{"compound": "BiGa4P3", "space_group": "No. 121", "method": "HSE06", "mass per unit volume [g/cm3]": 5.310, "avg. NN distance rNN [Å]": 2.412, "lattice constant a [Å]": 5.670, "unit-cell parameter c [Å]": 11.30, "mean distance d_avg of the 4 nearest atoms from the Bi site [Å]": 2.647}
{"compound": "Hg5Mg2Te7", "space_group": "R-3m", "method": "r2SCAN", "mass per unit volume [g/cm3]": 8.267, "avg. NN distance rNN [Å]": 3.019, "lattice constant a [Å]": 4.281, "unit-cell parameter c [Å]": 73.83, "mean distance d_avg of the 6 nearest atoms from the Mg site [Å]": 2.989}
{"compound": "AuCd3Rh4", "space_group": "No. 123", "method": "r2SCAN", "mass per unit volume [g/cm3]": 12.08, "avg. NN distance rNN [Å]": 2.758, "lattice constant a [Å]": 4.521, "unit-cell parameter c [Å]": 6.360, "mean distance d_avg of the 8 nearest atoms from the Cd site [Å]": 2.768}
{"compound": "Al2CoSn", "space_group": "No. 63", "method": "r2SCAN", "mass per unit volume [g/cm3]": 6.058, "avg. NN distance rNN [Å]": 2.514, "lattice constant a [Å]": 3.734, "cell parameter along the b axis [Å]": 8.883, "unit-cell parameter c [Å]": 7.656, "mean distance d_avg of the 13 nearest atoms from the Sn site [Å]": 2.952}
{"compound": "Al4Sb3Se", "space_group": "No. 65", "method": "r2SCAN", "mass per unit volume [g/cm3]": 5.062, "avg. NN distance rNN [Å]": 2.803, "lattice constant a [Å]": 8.126, "cell parameter along the b axis [Å]": 11.23, "unit-cell parameter c [Å]": 3.968, "mean distance d_avg of the 6 nearest atoms from the Al site [Å]": 2.829}
{"compound": "BiLaO6Sc2", "space_group": "No. 31", "method": "r2SCAN", "mass per unit volume [g/cm3]": 6.668, "avg. NN distance rNN [Å]": 2.149, "lattice constant a [Å]": 8.085, "cell parameter along the b axis [Å]": 5.853, "unit-cell parameter c [Å]": 5.619, "mean distance d_avg of the 6 nearest atoms from the Sc site [Å]": 2.123}
{"compound": "LaSm5IrSe2", "space_group": "Amm2", "method": "PBEsol", "mass per unit volume [g/cm3]": 8.868, "avg. NN distance rNN [Å]": 3.019, "lattice constant a [Å]": 3.999, "cell parameter along the b axis [Å]": 14.27, "unit-cell parameter c [Å]": 8.144, "mean radius of the first coordination shell around the samarium site [Å]": 3.082}
{"compound": "GePtTe", "space_group": "No. 29", "method": "r2SCAN", "mass per unit volume [g/cm3]": 10.49, "avg. NN distance rNN [Å]": 2.565, "lattice constant a [Å]": 6.290, "cell parameter along the b axis [Å]": 6.340, "unit-cell parameter c [Å]": 6.277, "mean distance d_avg of the 4 nearest atoms from the Te site [Å]": 2.714}
{"compound": "CoNi2Pt3Ti3", "space_group": "No. 44", "method": "r2SCAN", "mass per unit volume [g/cm3]": 11.39, "avg. NN distance rNN [Å]": 2.459, "lattice constant a [Å]": 2.793, "cell parameter along the b axis [Å]": 4.468, "unit-cell parameter c [Å]": 21.14, "mean distance d_avg of the 11 nearest atoms from the Ti site [Å]": 2.694}
{"compound": "GeSe", "space_group": "No. 139", "method": "r2SCAN+rVV10", "mass per unit volume [g/cm3]": 5.274, "avg. NN distance rNN [Å]": 2.494, "lattice constant a [Å]": 4.005, "unit-cell parameter c [Å]": 11.90, "mean distance d_avg of the 5 nearest atoms from the Ge site [Å]": 2.764, "experimental value": "GeSe (Pnma): density 5.6 g/cm³"}
{"compound": "Cu5Sn", "space_group": "No. 12", "method": "r2SCAN", "mass per unit volume [g/cm3]": 9.159, "avg. NN distance rNN [Å]": 2.598, "lattice constant a [Å]": 4.589, "cell parameter along the b axis [Å]": 8.006, "unit-cell parameter c [Å]": 4.555, "lattice parameter β (conventional cell) [°]": 108.9}
{"compound": "BiO6SbSr2", "space_group": "No. 148", "method": "HSE06", "mass per unit volume [g/cm3]": 6.760, "avg. NN distance rNN [Å]": 2.130, "lattice constant a [Å]": 5.995, "unit-cell parameter c [Å]": 14.25, "mean distance d_avg of the 6 nearest atoms from the Sr site [Å]": 2.649}
{"compound": "HgPt4Sc5", "space_group": "No. 123", "method": "r2SCAN", "mass per unit volume [g/cm3]": 10.84, "avg. NN distance rNN [Å]": 2.866, "lattice constant a [Å]": 3.380, "unit-cell parameter c [Å]": 16.16, "mean distance d_avg of the 14 nearest atoms from the Hg site [Å]": 3.177}
{"compound": "GePtSiTi2", "space_group": "No. 65", "method": "r2SCAN", "mass per unit volume [g/cm3]": 8.558, "avg. NN distance rNN [Å]": 2.482}
{"compound": "Lu3NbO7", "space_group": "No. 63", "method": "r2SCAN", "mass per unit volume [g/cm3]": 8.827, "avg. NN distance rNN [Å]": 2.063, "lattice constant a [Å]": 10.36, "cell parameter along the b axis [Å]": 7.208, "unit-cell parameter c [Å]": 7.354, "mean radius of the first coordination shell around the lutetium site [Å]": 2.299}
{"compound": "cubic perovskite BaO3Si", "method": "HSE06", "mass per unit volume [g/cm3]": 6.589, "avg. NN distance rNN [Å]": 2.044, "lattice constant a [Å]": 3.775, "mean distance d_avg of the 12 nearest atoms from the Ba site [Å]": 2.669, "experimental value": "BaO3Si (orthorhombic, P212121): density 4.399 g/cm³ (298 K)"}
{"compound": "GaBNP", "space_group": "Cmm2", "method": "rVV10", "mass per unit volume [g/cm3]": 3.095, "avg. NN distance rNN [Å]": 1.663, "lattice constant a [Å]": 3.244, "cell parameter along the b axis [Å]": 7.403, "unit-cell parameter c [Å]": 5.607, "mean distance d_avg of the 2 nearest atoms from the P site [Å]": 1.891}
{"compound": "HfTe4Ti", "space_group": "No. 12", "method": "r2SCAN+D3(BJ)", "mass per unit volume [g/cm3]": 7.047, "avg. NN distance rNN [Å]": 2.799, "lattice constant a [Å]": 13.32, "cell parameter along the b axis [Å]": 15.52, "unit-cell parameter c [Å]": 9.453, "lattice parameter β (conventional cell) [°]": 134.7}
{"compound": "MgHg4Zn2Se7", "space_group": "Imm2", "method": "r2SCAN", "mass per unit volume [g/cm3]": 6.624, "avg. NN distance rNN [Å]": 2.574, "lattice constant a [Å]": 4.223, "cell parameter along the b axis [Å]": 4.229, "unit-cell parameter c [Å]": 42.40, "mean distance d_avg of the 4 nearest atoms from the Se site [Å]": 2.602}
{"compound": "CoSnZn2", "space_group": "No. 194", "method": "PBEsol", "mass per unit volume [g/cm3]": 8.339, "avg. NN distance rNN [Å]": 2.465, "lattice constant a [Å]": 4.225, "unit-cell parameter c [Å]": 7.943, "mean distance d_avg of the 11 nearest atoms from the Zn site [Å]": 2.772}
{"compound": "IrO4Ti", "space_group": "No. 65", "method": "r2SCAN", "mass per unit volume [g/cm3]": 7.941, "avg. NN distance rNN [Å]": 1.972}
{"compound": "S3SnZn", "space_group": "No. 148", "method": "PBEsol", "mass per unit volume [g/cm3]": 4.383, "avg. NN distance rNN [Å]": 2.320, "lattice constant a [Å]": 6.346, "unit-cell parameter c [Å]": 18.27, "mean distance d_avg of the 4 nearest atoms from the S site [Å]": 2.718}
{"compound": "MnNiPt6", "space_group": "I4/mmm", "method": "r2SCAN", "mass per unit volume [g/cm3]": 18.23, "avg. NN distance rNN [Å]": 2.683, "lattice constant a [Å]": 3.875, "unit-cell parameter c [Å]": 15.58, "mean distance d_avg of the 12 nearest atoms from the Mn site [Å]": 2.689}
{"compound": "BaLiP", "space_group": "No. 194", "method": "PBEsol", "mass per unit volume [g/cm3]": 3.931, "avg. NN distance rNN [Å]": 2.839, "lattice constant a [Å]": 4.474, "unit-cell parameter c [Å]": 8.538, "mean distance d_avg of the 12 nearest atoms from the Ba site [Å]": 3.351, "experimental value": "a = 4.5, c = 8.605 Å (diffraction cell quoted from ICSD 416890)"}